Formula; Space group; Case; Method; Remark; Highest phonon wavenumber at q = 0 (without LO–TO splitting) [1/cm]; experimental value
tetrataenite (NiFe); -; -; EAM (force field); without LO-TO splitting; 297; -
LaLuCO; #160; -; DFT (PBE); without LO-TO splitting; 530; -
Bi₂Sb₄Se₂Te₇; #8; -; PET-MAD-S 1.6+D3(BJ) (machine-learned potential); without LO-TO splitting; 181; -
zinc-blende GaAs; #216; +2% biaxial strain parallel to (001), zero out-of-plane strain; DFT-LDA; without LO-TO splitting; 259; unstrained GaAs (F-43m): highest zone-centre phonon = 269.1 cm⁻¹ (polycrystal, 295 K, micro-Raman)